According to HSE06, with r2SCAN's spin-orbit correction, the magnesium molybdenum oxide Mg₃MoO₆ (space group #148) (wavelength: 850, thickness: 1000, diameter: 20, bias: 1, gap: HSE06, bands: hse06) has a theoretical absorber energy bandgap (Eg) in the photodiode of 3.81 eV.
According to r2SCAN, Y₂CuAl₃ intermetallic (space group #166) has a calculated density of 4.63 g/cc, an energy above the convex hull of competing phases of 25 meV atom⁻¹, an energy of cohesion of 4.33 eV/atom and a D(EF) of 0.59 per eV per atom.
According to r2SCAN+rVV10, the cesium indium sulfide CsIn₅S₈ (space group #12) has an E_form of -0.92 eV/atom.
According to G0W0@r2SCAN, ScAl2Ge2 (space group P-3m1) has an inelastic lifetime τ of 2 eV electrons in the G0W0 approximation of 3.12 fs, a G0W0 electron inelastic mean free path at 2 eV of 1.4 nm, a G0W0 electron inelastic mean free path at 5 eV of 0.8 nm, a quasihole lifetime at 2 eV from one-shot GW of 15.8 fs and a hole IMFP at 2 eV (G0W0) of 9.4 nm.
At the r2SCAN level, the (010) surface of FeAl3Si2 (space group Pbcn) (no spin) shows a WF of 4.32 eV.
At the r2SCAN+rVV10 level, CaSn2Sb2 (space group R-3m) shows a K0 of 43 GPa.
At the TASK level, Hg₂GeSiP₄ (space group #82) shows a theoretical band gap of 1.39 eV.
According to r2SCAN, spinel Sc₂CdS₄ has a lattice thermal conductivity along the most conductive direction at room temperature (BTE, r2SCAN) of 6.74 W m-1 K-1 and a r2SCAN isotope effect P = (κ_pure − κ_nat)/κ_nat on the lattice thermal conductivity at room temperature of 0.77 %.
According to r2SCAN+U, the lithium iron fluoride LiFe₂F₆ (space group #102) has an average volume per atom of 11.2 Å3/atom. When LiFe2F6 (P42nm) is measured, the volume is 11.34 Å³/atom (diffraction).
According to r2SCAN, NaTlO2 (space group R-3m) has a modulus of rigidity (G) of 44 GPa and a Young's modulus of elasticity of 113 GPa.
At the r2SCAN+rVV10 level, the sodium tin oxide Na₄SnO₃ (space group #9) shows a theoretical band gap of 2.07 eV.
According to Boltzmann equation in r2SCAN+rVV10, with Zn's mass set to 24.3, Mg2ZnS3 (space group Cmc21) (temperature: 300, mass of: Zn, mass: 24.3) has a r2SCAN Boltzmann-transport lattice thermal conductivity κ_lat at room temperature, averaged over x, y and z, with the mass of one element artificially changed of 27.32 W m-1 K-1, a r2SCAN Boltzmann-transport lattice thermal conductivity κl along the best-conducting direction at room temperature after mass substitution on one element of 28.25 W m-1 K-1, a lattice thermal conductivity along the least conductive direction at room temperature (BTE, r2SCAN, one element's atomic mass modified) of 25.58 W m-1 K-1, a ratio of κph along the most conductive direction to that along the least conductive at room temperature with one element assigned a different mass (Boltzmann transport, r²SCAN meta-GGA) of 1.10, a κ_lat (avg., isotopically pure, 300 K, r2SCAN-BTE, mass of one element modified) of 28.53 W m-1 K-1 and a mean fractional linewidth ⟨Γ/ω⟩ at room temperature from the phonon BTE (r2SCAN, one element assigned a different mass) of 0.70 %.
At the HSE06 level, ordered GeTe₀.₅S₀.₅ (space group #11) shows a total magnetic moment per atom of 0.00 μB per atom.
According to r2SCAN, Sr3PuO6 (space group R-3) has a calculated density of 5.79 g/cc, an energy above the convex hull of competing phases of -20 meV atom⁻¹ and an energy of cohesion of 5.64 eV/atom.
At the r2SCAN level, Y2Pd5Au5 (space group C2/m) shows a ρel-ph (T = 300 K, lowest-resistivity direction) of 8.60 μΩ cm.
At the r2SCAN level, UOsGa₃ intermetallic (space group #221) shows a K0 of 140 GPa.